## hexagonal KSnAs (P6₃mc, No. 186)
DFT-r2SCAN results
volume: 31.6 Å3/atom
experiment: volume 31.21 Å³/atom (diffraction)

## Ti6PbBi (F4132)
DFT-r2SCAN results
ΔE_f: -0.17 eV atom⁻¹

## monoclinic CsInBiSb (C2/m, No. 12)
r2SCAN+rVV10 results
volume: 39.2 Å3/atom

## Cs2KBiF6 (Fm-3m)
DFT-r2SCAN results
density: 4.73 g cm⁻³
energy relative to competing phases: -13 meV per atom
energy of cohesion: 3.83 eV atom⁻¹

## tetragonal CeMo₂Si₂C (P4/mmm, No. 123)
DFT-r2SCAN results
density: 6.97 g cm⁻³
energy of cohesion: 5.90 eV atom⁻¹
total density of states (TDOS) at E_F: 0.48 per eV per atom

## orthorhombic LiB₃O₅ (Amm2, No. 38)
DFT-HSE06 results
volume: 10.3 Å3/atom
experiment: LiB3O5 (Pna21): volume 9.06 Å³/atom (298 K, diffraction)

## tetragonal NaCuTe (I4mm, No. 107)
r2SCAN+rVV10 results
density: 5.36 g cm⁻³
energy relative to competing phases: 28 meV per atom
energy of cohesion: 3.16 eV atom⁻¹

## monoclinic (H₃O)MgF₃·6H₂O (Pc, No. 7)
r2SCAN+D3 results
density: 1.54 g cm⁻³
energy relative to competing phases: 30 meV per atom